DFT results

## orthorhombic lanthanum indate
PBE0 results
volume: 14.0 Å³/atom
experiment: volume 13.97 Å³/atom (295 K, diffraction)